Simulation summary

Calculations on a Zn atom occupying a Si lattice site (Zn_Si) (site 3 of 5) in ordered WGe0.25Si1.75 [Amm2, No. 38] (on 1 of 14 sublattice sites) with PET-OMat-S (machine-learned potential) yield a substitution energy of 1.0 eV.
With LDA, we obtain for the (110) face of zinc blende CdS (d_slab = 6.2 Å) an ionization energy of 6.1 eV. Experiment gives CdS (phase not stated) an ionisation energy of 6.7 eV (single crystal, (110) face, 1x1 surface).
Calculations on a neutral Si vacancy in LuSi2 [P6/mmm] (36-atom cell, Si-rich) with optB88-vdW (remark: doubtful: it includes the strain energy of another functional's geometry) yield a defect formation energy of -1.5 eV.
With PBE, we obtain for CSn [Pnnm, No. 58] a density of states within about 0.4 eV of the Fermi level of 0.113 states/eV per atom.
Calculations on a neutral N vacancy (V_N) (site 2 of 8) in ordered Si2.5Ge0.5N4 [Pm, No. 6] (28-atom supercell, elemental reference states) with PET-OMat-S (machine-learned potential) yield a defect formation energy of 4.6 eV.
With PBEsol, we obtain for Pt2Ge3 [Pnma] a volume of 17 Å³/atom.
Calculations on the (10-10) face of wurtzite OZn (d_slab = 11.4 Å) with PBEsol yield an ionization energy of 5.9 eV. Experimentally, the (10-10) surface of OZn (P63mc) has an ionisation energy of 7.82 eV ((10-10) face).
With PBE+D3, we obtain for a neutral Si vacancy (V_Si) (site 6 of 6) in CGe3Si3 [Cm, No. 8] (supercell of 28 atoms) a density of states within about 0.4 eV of the Fermi level of 0.190 states/eV per atom.
Calculations on Zr substituting for Th in ThB6 [Pm-3m] (1 in 4) with r2SCAN yield a density of states within about 0.4 eV of the Fermi level of 0.235 states/eV per atom.
With LDA, we obtain for rutile O2Os a density of states within about 0.4 eV of the Fermi level of 0.560 states/eV per atom.
With r2SCAN, we obtain for the (100) face of GePb2 [I-4m2, No. 119] (d_slab = 4.7 Å) (remark: doubtful: it includes the strain energy of another functional's geometry) a surface energy of 0.3 J/m2.
Calculations on the (0001) face of AgLi2P [P63/mmc, No. 194] (d_slab = 11.5 Å) with PW91 yield a density of states within about 0.2 eV of the Fermi level of 0.069 states/eV per atom.
With r2SCAN, we obtain for AlAs3GaIn [Imm2, No. 44] a lattice constant a of 4.105 Å, a lattice constant b of 4.111 Å and a lattice constant c of 17.48 Å.
Calculations on the (110) face of CN2Ti2Zr [I4mm, No. 107] (d_slab = 8.7 Å) with PET-OMat-S (machine-learned potential) yield a surface energy of 1.1 J/m2.
With HSE06@PBE, we obtain for the (11-20) face of wurtzite SZn [P63mc, No. 186] (d_slab = 7.6 Å) an ionization energy of 7.0 eV. Experiment gives SZn (phase not stated) an ionisation energy of 7.5 eV.
With r2SCAN+D3(BJ), we obtain for the (110) surface of InN [F-43m] (8.8 Å film) an electron affinity of 4.7 eV. Experimentally, InN (P63mc) has an electron affinity of 5.8 eV (approximate value).
Calculations on a 2D sheet of HfSSe with WC yield a calculated band gap of 0.8 eV.
With PET-MAD-S 1.6+D3(BJ) (machine-learned potential), we obtain for BiSb3Se6 [R3m, No. 160] an energy of formation of -0.3 eV/atom.
Calculations on a neutral F vacancy (V_F) in AgF2H [R-3m, No. 166] (supercell of 52 atoms) with PBEsol yield a calculated widest gap near the Fermi level of 1.384 eV and a calculated gap between filled and empty levels of 0.109 eV.
With r2SCAN, we obtain for the (010) face of P2TaV [Imm2, No. 44] (d_slab = 4.9 Å) a work function of 4.8 eV.
With LDA, we obtain for the (110) surface of L10 NiCu [P4/mmm] (10.6 Å film) a work function of 5.2 eV.
Calculations on a Ga atom occupying an Al lattice site (Ga_Al) in AlRe3 [Cmcm, No. 63] (on 1 of 6 sublattice sites) with PET-OMAD-S (machine-learned potential) yield a substitution energy of 0.3 eV.
With PBE, we obtain for CoO3Ti [R-3, No. 148] (remark: doubtful) a density of states within about 0.4 eV of the Fermi level of 0.458 states/eV per atom.
Calculations on a Zr atom occupying a Hf lattice site (Zr_Hf) in ordered Hf0.5Ti0.5O2 [C2/m, No. 12] (on 1 of 6 sublattice sites) with PET-OMAD-S+D3(BJ) (machine-learned potential) yield a substitution energy of 0.4 eV.